DFT results

| compound | space group | functional | cell volume per atom [Å3/atom] | experiment |
|---|---|---|---|---|
| Hf2SnN4 | Cmcm | PET-OMAD-S (machine-learned potential) | 12 | - |
| ordered Hf$_{0.75}$Zr$_{0.25}$PdGe | Pm, No. 6 | r2SCAN | 17 | - |
| NbSc$_{2}$Si$_{2}$ | P4/mbm, No. 127 | SevenNet-l3i5 (machine-learned potential) | 18 | - |
| IrAgTe$_{2}$ | R-3m, No. 166 | r2SCAN | 28 | - |
| LaMnSbO6 | P312 | SevenNet-l3i5 (machine-learned potential) | 14 | - |
| CrCdTlCl$_{6}$ | P312, No. 149 | HSE06 | 30 | - |
| ordered Zr$_{0.5}$Ti$_{0.5}$N | C2/m, No. 12 | r2SCAN | 11 | - |
| ordered Mg$_{0.75}$Cd$_{0.25}$S | P-43m, No. 215 | r2SCAN | 23 | - |
| GaHf$_{4}$GeC$_{2}$ | P-6m2, No. 187 | MACE-MPA-0 (machine-learned potential) | 16 | - |
| La3PAs2 | Immm | SevenNet-l3i5 (machine-learned potential) | 29 | - |
| tetragonal PbCsBr$_{3}$ | - | r2SCAN | 41 | PbCsBr3 (Pnma): volume = 39.83 Å³/atom (diffraction) |
| NaCl-type SrSe | - | PBEsol+D3 | 29 | volume = 30.23 Å³/atom (diffraction) |
| NaSe | P63/mmc | PBEsol | 25 | - |
| Ir$_{2}$P$_{3}$N | P2$_{1}$, No. 4 | r2SCAN | 14 | - |
| Ga$_{8}$RhIr$_{5}$La$_{4}$Mg$_{2}$ | I-42m, No. 121 | PBEsol | 19 | - |
| Pt$_{2}$Ni$_{2}$Rh | C2/m, No. 12 | MACE-MPA-0 (machine-learned potential) | 14 | - |
| Tl2RuCl2Br4 | C2/m | r2SCAN | 29 | - |
| ordered Mg$_{0.5}$Zn$_{0.5}$SnP$_{2}$O$_{8}$ | C2/m, No. 12 | r2SCAN | 11 | - |
| NaHF$_{2}$ | Pnnm, No. 58 | PBEsol | 11 | NaHF2 (R-3m): volume = 11.98 Å³/atom (diffraction) |
| IrCoRhAl4 | Amm2 | HSE06 | 14 | - |
| Ca4Pd3AuAl4Ge4 | R3m | r2SCAN | 21 | - |
| Mo$_{3}$Ta$_{4}$ | R3m, No. 160 | r2SCAN | 17 | - |
| SnGeSi5C3 | Cm | PET-MAD-S 1.6 (machine-learned potential) | 15 | - |
| Mg2Cd2SeTe3 | Amm2 | HSE06 | 33 | - |
| Al$_{2}$Ga$_{2}$Co$_{3}$ | R-3m, No. 166 | PBEsol | 13 | - |
| Nb$_{3}$TeCl$_{7}$ | P-3m1, No. 164 | r2SCAN+D3(BJ) | 24 | - |
| MgZrPd2 | Cmcm | PBEsol | 18 | - |
| AgCu$_{3}$ | C2/m, No. 12 | EAM (force field) | 14 | - |
| wurtzite GaP | P63mc | r2SCAN | 20 | GaP (F-43m): volume = 20.24 Å³/atom (diffraction) |
| ordered Pb$_{2}$CdSe$_{2.5}$Te$_{0.5}$ | P-3m1, No. 164 | optB88-vdW | 29 | - |
| Ba3SrMg2S4Br4 | Amm2 | HSE06 | 29 | - |
| ZnNaKO$_{2}$ | C2/c, No. 15 | HSE06 | 15 | ZnNaKO2 (P21/c): volume = 15.13 Å³/atom (diffraction) |